DFT results

Task: estimate the DFT (r2SCAN) result for BaZnAl₃ (space group I-4m2).
Answer: heat of formation -0.26 eV/atom

Task: estimate the PBEsol+SOC result for VWRhPt (space group Pmmm) (remark: doubtful: it includes the strain energy of another functional's geometry).
Answer: heat of formation -0.35 eV/atom

Task: estimate the DFT-PBEsol result for MgZr₂Al (space group I4/mmm).
Answer: heat of formation -0.19 eV/atom

Task: estimate the DFT-PBEsol result for B3 MgSe.
Answer: heat of formation -1.21 eV/atom
Experimentally, MgSe (Fm-3m) has a formation enthalpy of -293 kJ/mol, or -1.52 eV/atom (powder, tabulated experimental enthalpy).

Task: estimate the DFT (r2SCAN) result for NaLi3H4Se4 (space group C2).
Answer: heat of formation -0.72 eV/atom

Task: estimate the hybrid DFT (HSE06) result for ScCo2Ag (space group P4/mmm) (remark: doubtful: it includes the strain energy of another functional's geometry).
Answer: heat of formation -0.03 eV/atom

Task: estimate the MACE-MPA-0+D3(BJ) (machine-learned potential) result for C₂ZnN₂S₂ (space group P2₁/c).
Answer: heat of formation 0.03 eV/atom

Q: What does WC give for Y2CS (space group R3m) (remark: doubtful: it includes the strain energy of another functional's geometry)?
A: The heat of formation is -1.39 eV/atom.

Task: estimate the rVV10 result for CaHgAsCl (space group R-3m).
Answer: heat of formation -1.17 eV/atom

Task: estimate the PET-MAD-S 1.6+D3(BJ) (machine-learned potential) result for CaBiSbF₈ (space group Cm).
Answer: heat of formation -3.00 eV/atom

Task: estimate the DFT-PBEsol result for Zn2HfTiO6 (space group R3).
Answer: heat of formation -2.53 eV/atom

Q: What does hybrid DFT (HSE06) give for SrCu2SiS4 (space group I-42m)?
A: The heat of formation is -1.05 eV/atom.

Q: What does TM give for L21 MnCu₂Sb?
A: The heat of formation is 0.15 eV/atom.

Q: What does DFT (LDA) give for Cd₃Sc₃Bi₃SeS₂ (space group Cm)?
A: The heat of formation is -0.49 eV/atom.

Task: estimate the RPA@r²SCAN result for NaLiTiF₆ (space group P312).
Answer: heat of formation -3.32 eV/atom

Task: estimate the MACE-MPA-0 (machine-learned potential) result for In₅AlSb₆ (space group R3).
Answer: heat of formation -0.13 eV/atom

Task: estimate the hybrid DFT (HSE06) result for TiAlNb₂O₈ (space group C222).
Answer: heat of formation -2.87 eV/atom

Q: What does hybrid DFT (HSE06) give for In₂GaAlAsSb₃ (space group Cm)?
A: The heat of formation is -0.28 eV/atom.

Task: estimate the mBEEF result for Sc₆Sn₂N (space group Fm-3m).
Answer: heat of formation -0.86 eV/atom

Task: estimate the DFT-PBEsol result for MgGeSe3 (space group R-3).
Answer: heat of formation -0.52 eV/atom

Q: What does DFT (LDA) give for Sr₆SnS₈ (space group Fm-3m) (remark: doubtful: it includes the strain energy of another functional's geometry)?
A: The heat of formation is -1.92 eV/atom.

Task: estimate the r²SCAN+rVV10 result for Sr2IrPtN2 (space group Pmmm).
Answer: heat of formation -0.82 eV/atom

Task: estimate the SCAN+rVV10 result for LiSrZrAu (space group F-43m).
Answer: heat of formation -0.10 eV/atom

Task: estimate the PET-OMat-S+D3(BJ) (machine-learned potential) result for AgHgAlTe3 (space group Cm).
Answer: heat of formation -0.19 eV/atom